Calculated properties

tetragonal GaAlP$_{2}$ (space group P$\bar{4}$m2) was studied in DFT (PBE) (remark: without LO-TO splitting), where its top zone-centre optical mode equals 442 1/cm. Within DFT (PBE), trigonal BeZnO$_{2}$ (space group P3m1) (-0.5% [1$\bar{1}$00] uniaxial strain) (remark: without LO-TO splitting) is found to have a top zone-centre optical mode of 821 1/cm. cubic perovskite lanthanum aluminate (under +1.12% shear between [001] and [110]) was studied in PET-MAD-S 1.6 (machine-learned potential) (remark: without LO-TO splitting), where its top zone-centre optical mode equals 657 1/cm. Within DFT-LDA, α-Sn (space group Fd-3m) (at 6 GPa) (remark: without LO-TO splitting) is found to have a top zone-centre optical mode of 215 1/cm. Measurements on Sn (diamond cubic (alpha-Sn), Fd-3m) find a highest zone-centre phonon of 198 cm⁻¹ (film, 300 K, Raman spectroscopy). Within rev-vdW-DF2, rhombohedral dizirconium silicide (space group R$\bar{3}$m) (remark: without LO-TO splitting) is found to have a top zone-centre optical mode of 373 1/cm. Within PET-MAD-S 1.6 (machine-learned potential), Ta3VO10 (space group Pm) (remark: without LO-TO splitting) is found to have a top zone-centre optical mode of 982 1/cm. Within DFT (PBEsol), cubic CuCoNi$_{2}$ (space group F$\bar{4}$3m) (remark: without LO-TO splitting) is found to have a top zone-centre optical mode of 276 1/cm. Within PET-MAD-S 1.6 (machine-learned potential), tetragonal BaPtSi$_{3}$ (space group I4mm) (-1% [001] uniaxial strain) (remark: without LO-TO splitting) is found to have a top zone-centre optical mode of 343 1/cm. Within r2SCAN meta-GGA, rhombohedral PbZnSeTe (space group R3m) (remark: without LO-TO splitting) is found to have a top zone-centre optical mode of 185 1/cm. tetragonal PZT 50/50 (space group I4/m) was studied in MACE-MPA-0 (machine-learned potential) (remark: without LO-TO splitting), where its top zone-centre optical mode equals 750 1/cm. Within DFT (PBEsol), rhombohedral BAlP$_{2}$ (space group R3m) (remark: without LO-TO splitting) is found to have a top zone-centre optical mode of 706 1/cm. SnSi5 (space group P31m) was studied in DFT (PBE) (remark: without LO-TO splitting), where its top zone-centre optical mode equals 489 1/cm.